Simulation summary

Calculations on a two-dimensional crystal of Ge$_{4}$S$_{4}$Te$_{3}$Se with DFT (LDA) yield a density of states within about 0.2 eV of the Fermi level of 0.491 states/eV per atom.
With DFT-r2SCAN, we obtain for perovskite-type LaRh$_{3}$B (uniaxially strained by +2.25% along [001]) a volume of 15.6 Å³ per atom. As measured, unstrained LaRh3B (Pm-3m) has a volume of 15.42 Å³/atom (diffraction).
With GW (G0W0@PBEsol), we obtain for zinc-blende AlAs in F-43m a calculated band gap of 2.04 eV. As measured, AlAs (F-43m) has a band gap of 2.2 eV (0 K).
With rev-vdW-DF2, we obtain for AsI3 in R-3 a mean electron mass of 0.46 electron masses.
Calculations on Ti4SSe7 in P3m1 with r2SCAN+rVV10 yield a density of states within about 0.4 eV of the Fermi level of 0.441 states/eV per atom.
With DFT-PBE, we obtain for Ga2AlPAs2 in P3m1 an energy of formation of -0.43 eV per atom.
With DFT (LDA), we obtain for ScInN$_{2}$ in R-3m, rhombohedral (biaxially strained by -2% in the (0001) plane) a calculated smallest direct gap of 2.601 eV.
Calculations on Na$_{2}$TaNbO$_{6}$ in R3, rhombohedral (uniaxial ε_[0001] = +1%, ε$_{⊥}$ = 0) with HSE06@PBE yield a calculated smallest direct gap of 4.588 eV.